Compound & Symmetry & lab value & Functional & Remark & Result \\
\hline
Ca2PtSn3 & Cm & - & r2SCAN & metallic, and in good metals electrons carry most of the heat & bulk over shear modulus 2.50; longitudinal sound speed 3.66 km/s; transverse sound speed 1.87 km/s; mean sound speed 2.10 km/s; Debye temperature 213 K; minimum lattice thermal conductivity 0.48 W/(m K) \\
YPtAgAu intermetallic & F4̄3m, #216 & - & r2SCAN & - & volume 19.4 Å³/atom \\
Cs3O(NO2) & I4cm & - & r2SCAN & - & energy above hull 11 meV/atom; cohesive energy 3.23 eV/atom; density 4.17 g/cm³ \\
Li₂CeF₆ (lithium cerium fluoride) & P3̄1m, #162 & - & r2SCAN shifted to the HSE06 gap & - & refractive index at long wavelengths 1.57; electronic permittivity 2.47; refractive index at 589 nm 1.59; birefringence at long wavelengths 0.018; birefringence at 589 nm 0.020; Abbe number 39 \\
Ba₃MgRu₂O₉ (barium magnesium ruthenium oxide) & P3̄m1, #164 & - & r2SCAN & - & mean Bader charge (Ba) 1.59 e; mean Bader charge (Mg) 1.77 e; mean Bader charge (Ru) 2.07 e; mean Bader charge (O) -1.19 e \\
Ca₄LaAg₅ intermetallic & P4/mmm, #123 & - & r2SCAN & - & plasma frequency 4.51 eV; rms Fermi velocity 5.02 ×10⁵ m/s; resistivity times mean free path 13.6 ×10⁻¹⁶ Ω m²; lowest plasma frequency 3.85 eV; highest plasma frequency 4.81 eV; resistivity times mean free path along best axis 11.8 ×10⁻¹⁶ Ω m² \\
FePt₉In₂ intermetallic & P4/mmm, #123 & - & r2SCAN & - & bulk modulus 227 GPa \\
NH₄NbO(C₂O₄)₂·4H₂O & P2₁/m, #11 & volume 9.36 Å³/atom (153 K, diffraction) & r2SCAN+rVV10 & - & volume 8.9 Å³/atom \\